Calculations on ordered InP0.8As0.2 [No. 44] with GFN1-xTB (tight binding) yield a mean atomic volume of 26.9 Å^3/atom. With PBEsol, we obtain for TaInK4Cl12 [No. 166] (-1.5% biaxial strain in the (0001) plane) (remark: doubtful) a me* of 1.61 m0. With PET-OMat-S (machine-learned potential), we obtain for beta-NaFeO2-type ZnGeN2 (-1.5% biaxial strain in the (100) plane) a mean atomic volume of 11.5 Å^3/atom. In the lab, unstrained ZnGeN2 (Pna21) shows a volume of 11.40 Å³/atom (diffraction). Calculations on Zn2SnMgO4 [No. 8] (+1.5% uniaxial strain along [001]) with HSE06@PBE yield a theoretical energy band gap of 1.98 eV.